First-principles data

HSEsol gives SiGe in P-6m2 a calculated band gap of 0.85 eV. In the lab, Si0.5Ge0.5 (alloy, amorphous) shows an optical gap of 1.43 eV (film, hydrogenated a-Si,Ge:H, about 50 at.% Ge, magnetron sputtered, Tauc plot).
GGA-PBEsol gives CuBa2O2F in R-3m, No. 166 ((0001) in-plane biaxial strain of +2%) a calculated band gap of 2.12 eV.
HSE06+BSE predicts that LiCaSeCl in R3m has a binding energy of the lowest direct exciton of 0.843 eV, an energy of the lowest bright exciton of 3.343 eV and a refractive index at 589 nm with excitons of 2.012.
r2SCAN+D3(BJ) predicts that Sn2Ta2S7Se in P3m1, No. 156 ([11-20] axis strained uniaxially by -1.5%) (remark: without LO-TO splitting) has a highest zone-center phonon of 391 cm-1.
GFN1-xTB (tight binding) predicts that MoZrS4 in Pm, No. 6 ((001) in-plane biaxial strain of -1.5%) (remark: doubtful: it relaxed to a cell whose proportions differ from the given one's by over 8%; without LO-TO splitting) has a highest zone-center phonon of 348 cm-1.
r2SCAN meta-GGA predicts that dimagnesium silicate (Mg2SiO4) in Cmc2_1, No. 36 (ε_biax = +2.4% in the (001) plane, all other strains zero) (remark: without LO-TO splitting) has a highest zone-center phonon of 880 cm-1. In the lab, unstrained Mg2SiO4 (spinel, Fd-3m) shows a highest zone-centre phonon of 837 cm⁻¹ (powder, micro-Raman).
r2SCAN meta-GGA gives ZnFeMn2 in P4/mmm, No. 123 (remark: doubtful: it relaxed to a cell whose proportions differ from the given one's by over 8%; without LO-TO splitting) a highest zone-center phonon of 256 cm-1.
GGA-PBEsol gives Al3As2Sb in P63mc (remark: doubtful) a static dielectric constant of 12.3.
r2SCAN meta-GGA gives Bi2SrBaS5 in Cm, No. 8 (applied [100]–[010] shear of +1.2%) a mean distance to the nearest neighbour of 2.816 Å, a shortest distance from Sr to its first shell of neighbours of 2.989 Å and a longest distance from Sr to its first shell of neighbours of 3.294 Å.
TM predicts that MoHfB4 in P6/mmm, No. 191 has a formation energy of -0.74 eV/atom.
PBEsol+DMFT predicts that Co2Y2Mg in Immm, No. 71 (at a pressure of 1.5 GPa) has a largest lasting moment of a d shell in the paramagnet of 0.162 μB, a largest instantaneous moment of a d shell of 1.425 μB and a mass enhancement of the quasiparticles of 1.271.
HSE06 hybrid DFT predicts that Cd2BaK2O4 in C2/m, No. 12 has a calculated smallest direct gap of 2.773 eV.